Calculated properties

Q: What does PBEsol give for hexagonal close-packed Ni (-3% biaxial (101̄0) strain at constant perpendicular cell length)?
A: The mean density of states in a window of roughly ±0.2 eV centred on E_F is 1.917 states/eV per atom, the avg. Fermi velocity v_F is 1.993 10⁵ m/s, the spin polarization around the Fermi energy is -82.67 %, the largest single-site spin moment (m_max) is 0.579 μB, the E_strain is 33.94 meV atom⁻¹ and the ⟨σ_∥⟩ (tension positive) is -18.59 GPa.
In the lab, unstrained Ni (fcc, Fm-3m) shows an ordered moment of 0.6 μB (for Ni, 0 K, neutron diffraction).

Task: estimate the HSE06 result for FeLuNO (space group No. 123).
Answer: net spin moment 1.00 μ_B/atom

Task: estimate the HSE06 result for Gd₃O₂F₄ (space group No. 139) (remark: doubtful: it includes the strain energy of another functional's geometry).
Answer: formation energy -3.65 eV per atom

Q: What does PBEsol give for Al2Se3 (space group Pna21) (+0.8% uniaxial strain along [100])?
A: The mean atomic volume is 21.6 Å3/atom.
In experiments on unstrained Al2Se3 (Cc), the volume is 24.63 Å³/atom (diffraction).

Task: estimate the HSE06 result for HfGeN2O (space group Cc) (-1.5% biaxial strain in the (001) plane, other dimensions held).
Answer: mean distance to the closest neighbouring atom 1.808 angstrom, shortest O–neighbor distance in the first coordination shell 1.744 angstrom and distance from oxygen to the furthest atom in its first coordination sphere 1.913 angstrom

Q: What does HSE06 give for Ba₂C₃ (space group No. 58)?
A: The theoretical smallest valence-to-conduction band gap at the same k-point is 1.662 eV and the hole eff. mass (directional harmonic avg.) is 0.933 m_e.

Task: estimate the r2SCAN+D3(BJ) result for ordered W₀.₇₅Mo₀.₂₅S₂ (space group No. 44) (-2% biaxial strain parallel to (010)).
Answer: cell length a 3.106 angstrom, b-axis lattice constant 24.94 angstrom, c-axis length 5.380 angstrom, density ρ 7.205 g/cm³, mean distance to the closest neighbouring atom 2.390 angstrom and shortest W–neighbor distance in the first coordination shell 2.385 angstrom

Q: What does PBEsol give for Ga₂TiMg (space group No. 123)?
A: The formation energy is -0.35 eV per atom.

Task: estimate the PBEsol result for BiIn₂Cu (space group No. 160) (+2.4% biaxial (0001) strain at constant perpendicular cell length) (remark: doubtful).
Answer: E_strain 9.974 meV atom⁻¹

Q: What does PBEsol give for ordered MnAl₁.₅Ga₁.₅ (space group No. 10)?
A: The mean density of states in a window of roughly ±0.2 eV centred on E_F is 0.401 states/eV per atom, the spin polarization around the Fermi energy is 26.87 %, the largest single-site spin moment (m_max) is 1.895 μB and the ΔE vs. C222 order is 8.115 meV atom⁻¹.

Task: estimate the r²SCAN result for Pt2AgCu3 (space group P4/mmm).
Answer: formation energy -0.09 eV per atom

Task: estimate the r2SCAN+rVV10 result for W2CrSe4Te2 (space group P3m1) (at 8 GPa).
Answer: mean atomic volume 19.8 Å3/atom

Task: estimate the vdW-DF-C09 result for Rh4NiAl5 (space group P4/mmm).
Answer: mean atomic volume 13.1 Å3/atom

Task: estimate the PET-MAD-S 1.6 (machine-learned potential) result for GaCu₃Pd₄ (space group No. 65) (ordered, space group Cmmm, 42% unlike pairs).
Answer: mean atomic volume 13.5 Å3/atom

Q: What does PBEsol give for Pb₃SSeTe (space group No. 44)?
A: The mean atomic volume is 29.2 Å3/atom.

Q: What does LDA (VWN) give for TiMnPt2 (space group P4/mmm) (on the lattice of ZrMnPt2)?
A: The net spin moment is 0.71 μ_B/atom.

Q: What does r²SCAN give for Zr2TiCo3Cu6 (space group Fmmm) (+1.6% biaxial strain in the (001) plane)?
A: The mean density of states in a window of roughly ±0.4 eV centred on E_F is 0.358 states/eV per atom, the E_strain is 4.509 meV atom⁻¹ and the ⟨σ_∥⟩ (tension positive) is 3.560 GPa.

Q: What does HSE06 give for CuFeSbAsS₆ (space group No. 146)?
A: The net spin moment is 0.10 μ_B/atom.

Q: What does LDA give for CuZr₂As₂ (space group No. 194)?
A: The mean density of states in a window of roughly ±0.2 eV centred on E_F is 0.501 states/eV per atom.

Q: What does PBEsol give for Ti2MnPt2CoAl2 (space group C2) (remark: not the ground state)?
A: The density ρ is 10.05 g/cm³, the mean distance to the closest neighbouring atom is 2.579 angstrom, the cell length a is 5.967 angstrom, the b-axis lattice constant is 18.20 angstrom, the c-axis length is 5.966 angstrom and the lattice parameter β (conventional cell) is 90.01 degrees.

Q: What does LDA give for Al₂Co₃W (space group No. 123)?
A: The theoretical band gap is 0.00 eV.

Task: estimate the PBEsol result for Be₃HgS₃Se (space group No. 25).
Answer: formation energy -0.74 eV per atom

Q: What does PBEsol give for MoFe2Pt3 (space group P4/mmm) (-2.4% biaxial strain in the (001) plane)?
A: The mean density of states in a window of roughly ±0.2 eV centred on E_F is 0.703 states/eV per atom, the spin polarization around the Fermi energy is -4.82 %, the largest single-site spin moment (m_max) is 2.801 μB and the ⟨σ_∥⟩ (tension positive) is -11.25 GPa.

Q: What does HSE06 give for D019 SnTi₃?
A: The theoretical band gap is 0.00 eV.

Q: What does r2SCAN+SOC give for AlAgRu₃Mo₃ (space group No. 25)?
A: The mean density of states in a window of roughly ±0.2 eV centred on E_F is 0.903 states/eV per atom.

Q: What does rVV10 give for C₈H₄Cl₂N₂ (space group No. 15) (at a pressure of 4 GPa)?
A: The lowest Γ-point phonon frequency excluding acoustic modes (imaginary reported as negative) is 58.75 cm^-1.

Task: estimate the PBEsol result for Sr4In2Zn6Sn3Ge5 (space group Fmm2) (+0.75% biaxial strain in the (001) plane).
Answer: mean density of states in a window of roughly ±0.4 eV centred on E_F 0.225 states/eV per atom, E_strain 0.943 meV atom⁻¹ and ⟨σ_∥⟩ (tension positive) 0.819 GPa

Q: What does HSE06 give for Al₅Cu₄Rh (space group No. 12)?
A: The formation energy is -0.42 eV per atom.

Task: estimate the TPSS result for NbTaO₅ (space group No. 6).
Answer: theoretical band gap 1.92 eV

Q: What does r²SCAN give for RuYPO (space group No. 129) (+1% biaxial (001) strain at constant perpendicular cell length)?
A: The mean density of states in a window of roughly ±0.2 eV centred on E_F is 0.286 states/eV per atom, the E_strain is 3.630 meV atom⁻¹ and the ⟨σ_∥⟩ (tension positive) is 3.552 GPa.

Q: What does LDA give for TaBiPb₂O₆ (space group No. 12)?
A: The theoretical band gap is 1.58 eV.

Q: What does SevenNet-0 (machine-learned potential) give for BiPtBaO₆ (space group No. 149)?
A: The Hill shear modulus is 29.54 GPa, the E_VRH is 79.01 GPa, the c11 is 146.1 GPa, the c12 is 84.14 GPa, the c13 is 53.84 GPa and the c33 is 90.19 GPa.